Task: estimate the PBEsol+SOC result for Nd2CuO4 (I4/mmm).
Answer: DOS near E_F (about ±0.2 eV) 1.405 states/eV per atom, largest on-site spin moment 2.669 μ_B and maximum absolute site-resolved orbital moment m_orb 2.166 μ_B
In experiments on Nd2CuO4 (I4/mmm), the ordered moment is 1.3 μB (for Nd, roughly, at 0.4 K, by neutron scattering, on a single crystal).

Task: estimate the SCAN result for cubic BaFeO3 (-2.4% uniaxial strain along [111]).
Answer: DOS near E_F (about ±0.2 eV) 0.141 states/eV per atom, degree of spin polarisation around E_F 53.07 % and largest on-site spin moment 3.431 μ_B

Task: estimate the PBEsol result for Zr2NiGa3 (R-3m, #166).
Answer: DOS near E_F (about ±0.2 eV) 0.921 states/eV per atom

Task: estimate the SOGGA result for Ca6AlSnO2 (Fm-3m, #225) (+3% biaxial strain in the (001) plane).
Answer: DOS near E_F (about ±0.2 eV) 0.435 states/eV per atom, total energy per atom referenced to zero strain 7.421 meV atom⁻¹ and mean in-plane stress (negative in compression) 1.951 GPa

Task: estimate the r2SCAN+D4+SOC result for Ba2Cu6In (P-3m1, #164).
Answer: DOS near E_F (about ±0.2 eV) 0.485 states/eV per atom

Task: estimate the rMS-RPBEl result for NbCr3Al2C2 (P3m1) (remark: doubtful: the average over energy may be far from the value at the Fermi level itself, and can even change the other way).
Answer: DOS near E_F (about ±0.2 eV) 0.620 states/eV per atom

Q: What does optB86b-vdW give for ordered Hf0.5Ti0.5NiSi (Amm2, #38) (+3% biaxial strain in the (001) plane) (remark: doubtful: the average over energy may be far from the value at the Fermi level itself, and can even change the other way)?
A: The DOS near E_F (about ±0.2 eV) is 0.653 states/eV per atom.

Task: estimate the PBEsol result for IrNi3Ag4 (R3m, #160).
Answer: DOS near E_F (about ±0.2 eV) 1.075 states/eV per atom, degree of spin polarisation around E_F -45.93 % and largest on-site spin moment 0.594 μ_B